Computed values

Formula  Space group  experimental value  Functional  Remark  Result
Ta2CeB3  Cmcm  -  PBE  -  mass density 10.63 g/cm3; energy relative to competing phases 29 meV atom⁻¹; E_coh per atom 7.22 eV atom⁻¹; density of states at the Fermi energy 0.81 per eV per atom
Laves phase Bi2Cs  -  -  r²SCAN  -  mean atomic volume 39 A^3/atom
Sr2MgWO6 (strontium magnesium tungstate)  C2/m  -  r²SCAN  -  mass density 6.43 g/cm3; energy relative to competing phases -55 meV atom⁻¹; E_coh per atom 6.05 eV atom⁻¹
CoMoO5P  Imma  -  r²SCAN+U  -  site magnetic moment (max.) 2.61 μB; μ_0M 0.00 T; magnetic energy difference ΔE = E_other − E_FM (lowest-energy other order) -148 meV per magnetic atom
IrKSe2  R-3m  -  r²SCAN+rVV10  -  magnetic moment per atom 0.0 μB per atom
Cs2Hg3Te4  Ibam  -  an optimally tuned hybrid (PBE-based, with a spin-orbit correction)  -  offset of the lowest direct gap above the band gap, calculated with the optimally tuned hybrid 0.00 eV
cubic aluminum phosphide  -  -  an optimally tuned hybrid (PBE-based)  -  offset of the lowest direct gap above the band gap, calculated with the optimally tuned hybrid 1.86 eV; tuned percentage of short-range HF exchange 27.6 %; ⟨r²⟩ − ⟨r⟩² of the Wannier function used for tuning 2.85 Å²
Fe2OF4  P2/m  -  r²SCAN+U  -  mean atomic volume 13 A^3/atom
HgLuKTe3  Cmcm  -  r²SCAN  -  mean atomic volume 34 A^3/atom
Cs2VO3  Cmcm  -  r²SCAN+U+rVV10  the magnetic order is undecided  magnetic moment per atom 0.2 μB per atom
RhK2RbF6  R3  -  r²SCAN  -  mass density 3.67 g/cm3; E_coh per atom 3.94 eV atom⁻¹
VLiRb2O4  Cmc21  -  r²SCAN+rVV10  -  formation energy -2.5 eV atom⁻¹
IrFeBa3O7  I4mm  -  r²SCAN+U  -  site magnetic moment (max.) 3.83 μB; μ_0M 0.00 T; Fermi-level spin polarization magnitude 0.0 %; magnetic energy difference ΔE = E_other − E_FM (lowest-energy other order) -27.5 meV per magnetic atom
Sn18Rh6Dy5  F-43m  -  r²SCAN  -  formation energy -0.6 eV atom⁻¹
CrNiP2  P63/mmc  -  r²SCAN  -  mass density 5.71 g/cm3; energy relative to competing phases 106 meV atom⁻¹; E_coh per atom 4.16 eV atom⁻¹; density of states at the Fermi energy 0.44 per eV per atom
Rb2CN2 (rubidium carbodiimide)  C2/m  -  r²SCAN, Reuss's bound at 300 K  -  bulk modulus in the Reuss approximation at T = 300 K from the r2SCAN meta-GGA 26 GPa
SiB2O5  I-4  -  DD-r²SCANH  -  DD-r2SCANH minimum direct gap minus fundamental gap 0.04 eV
chalcopyrite MgSiN2  I-42d  -  PBE  -  formation energy -1.1 eV atom⁻¹
GaTl2CsF6  P21/m  -  HSE06  -  theoretical direct gap E_g^dir 5.65 eV; mass density 6.11 g/cm3; energy relative to competing phases 0 meV atom⁻¹
Ga2Gd4O  I4/mmm  -  r²SCAN  -  mass density 7.78 g/cm3; energy relative to competing phases 79 meV atom⁻¹; E_coh per atom 4.74 eV atom⁻¹; density of states at the Fermi energy 0.49 per eV per atom
Sn2KCs  C2/c  -  r²SCAN  -  energy relative to competing phases 16 meV atom⁻¹
CuMn2RbAs2  P4/nmm  -  r²SCAN  -  magnetic moment per atom 0.0 μB per atom
Ba4CoZnAs4  P-1  -  r²SCAN  -  site magnetic moment (max.) 2.09 μB; μ_0M 0.00 T
RbLa2I5  I4/mcm  -  r²SCAN  -  ion-clamped dielectric constant (r²SCAN) 10.38
Li4BO2I3  P1  -  PBE  -  theoretical direct gap E_g^dir 3.39 eV
IrTiP  F-43m  -  r²SCAN with spin-orbit coupling  -  Δ_SO (r2SCAN+SOC) 0.603 eV; spin splitting at the top of the valence band with the r2SCAN meta-GGA 1 meV; CBM spin splitting (r2SCAN) 0.000 meV; Rashba coupling strength α_R at the bottom of the conduction band in r2SCAN 0.01 eV Å; valley splitting at the valence band maximum (r2SCAN) 0.000 meV
CaZrS3  R3c  -  HSE06  -  theoretical direct gap E_g^dir 2.44 eV
CoMgSi  Imma  -  r²SCAN  -  site magnetic moment (max.) 0.88 μB; μ_0M 0.24 T; Fermi-level spin polarization magnitude 42 %; magnetic energy difference ΔE = E_other − E_FM (lowest-energy other order) 13 meV per magnetic atom
AgCaBa  Pnma  -  r²SCAN  -  formation energy -0.2 eV atom⁻¹
Mn3Ba4O9  Imm2  -  r²SCAN+U  -  formation energy -2.6 eV atom⁻¹
Rh2SrB2  I4/mmm  Rh2SrB2 (Fddd): volume = 15.02 Å³/atom (diffraction)  PBE  -  mean atomic volume 16 A^3/atom
CuLaF6  R-3m  -  r²SCAN  -  formation energy -3.1 eV atom⁻¹